First-principles data

At the DFT-HSE06 level, Ca3SnSe4 (P4/mmm) (at 1 GPa) shows a volume per atom of 26 A^3/atom.
At the DD-PBE0 level, InAl3P2As2 (R3m) (at 2 GPa) shows a calculated min. direct gap of 2.505 eV.
According to DFT-PBEsol, ordered AlP0.25As0.5Sb0.25 (R3m, no. 160) (at 3 GPa) has a volume per atom of 23 A^3/atom.
At the DFT-PBEsol level, NbMoAg2Al4 (P-4m2) (on the lattice of NbMoCu2Al4) shows a phonon contribution to the basal-plane electrical resistivity at 300 K of 38.17 μΩ·cm, a phonon-limited resistivity along the c axis at 300 K of 39.51 μΩ·cm, a dimensionless electron–phonon coupling λ_el-ph of 0.547 and an electronic mean free path ℓ at 300 K of 4.202 nm.
According to BLYP, KTlSSe (I212121) (remark: doubtful: it relaxed to a cell whose proportions differ from the given one's by over 8%) has an enthalpy of formation of -0.7 eV/atom.
Experimentally, V3N (phase not stated) has a band gap of 0 eV (metallic, no gap). According to HSEsol, V3N (P6_322, no. 182) has a calculated VBM–CBM gap of 0.0 eV.
At the WC level, Sc2Si (P4/nmm) shows an electronic density of states near the Fermi level (within about 0.2 eV) of 0.877 states/eV per atom.
According to DFT-PBEsol, MgZrO3 (magnesium zirconium trioxide) (R3c, no. 161) (remark: without LO-TO splitting) has a highest-frequency Γ mode without LO–TO splitting of 730 cm^-1.
Experiment gives unstrained CaF2 (Fm-3m) a smallest direct gap of 12.1 eV (far-UV reflectance). At the SCAN level, fluorite calcium difluoride (+1.12% shear strain between [110] and [001]) shows a calculated min. direct gap of 8.168 eV.
At the SevenNet-l3i5 (machine-learned potential) level, ordered Ga0.5Al0.5N (Cm, no. 8) (+0.75% uniaxial strain along [100]) shows an energy relative to the unstrained structure of 0.512 meV atom⁻¹ and a uniaxial stress (+ tensile, − compressive) of 1.960 GPa.
According to PBE0+SOC, Hg4Mg3Se2Te5 (R3m, no. 160) has a calculated VBM–CBM gap of 0.6 eV.
According to SCAN+rVV10, Al5P3Se3 (Pmm2) has a volume per atom of 22 A^3/atom.